Computed values

When an atomically thin sheet of InTe (R3m) (2 layers) is calculated with PBEsol+D3(BJ), the valence band maximum below the vacuum level is 5.0 eV. We ran PBE+rVV10L on an atomically thin sheet of W$_2$MoTe$_3$Se$_3$ (remark: doubtful) and found that its valence band maximum below the vacuum level is 5.1 eV. When corundum-type In$_2$O$_3$ (0001) (R$\bar{3}$c) (7.3 Å film) is calculated with DFT-LDA, the valence band maximum below the vacuum level is 7.4 eV. Measurements on In2O3 (Ia-3) find an ionisation energy of 8.15 eV. We ran HSE06@PBE on ordered ZnS$_{0.5}$Se$_{0.5}$ (11$\bar{2}$0) (R3m) (5.8 Å film) and found that its valence band maximum below the vacuum level is 6.5 eV. When V$_{S}$ (q = 0) (next to 3 Ga) in a sheet of ordered In$_{0.5}$Ga$_{0.5}$S (36-atom cell) is calculated with GGA-PBE (remark: doubtful), the valence band maximum below the vacuum level is 5.7 eV. We ran r2SCAN+rVV10 on a neutral Hf-on-Pt antisite in a sheet of HfZrPtS6 (36-atom cell) and found that its valence band maximum below the vacuum level is 6.6 eV. When wurtzite AlN (11$\bar{2}$0) (9.3 Å film) is calculated with HSE, the valence band maximum below the vacuum level is 6.7 eV. Experimentally, AlN (P63mc) has an ionisation energy of 9.5 eV (air-exposed epitaxial film, unchanged after sputter and anneal, synchrotron ARUPS). We ran DFT-LDA on an atomically thin sheet of orthorhombic GeS (2 layers) and found that its valence band maximum below the vacuum level is 5.1 eV. When GeS (orthorhombic layered, Pnma) is measured, the ionisation energy is 5.74 eV (XPS). When NbVO$_4$ (1 1 0) (I4$_1$md) (4.7 Å film) is calculated with GGA-PBEsol, the valence band maximum below the vacuum level is 5.1 eV. We ran GGA-PBE on Zn$_3$SeTe$_2$ (11$\bar{2}$0) (P3m1) (6.4 Å film) and found that its valence band maximum below the vacuum level is 5.4 eV. When an atomically thin sheet of PbO (Pmn2$_1$) (4 layers) is calculated with GGA-PBE, the valence band maximum below the vacuum level is 4.5 eV. We ran LAK on the (10-11) surface of BaCd2P2 (P-3m1) (6.9 Å film) and found that its valence band maximum below the vacuum level is 3.8 eV.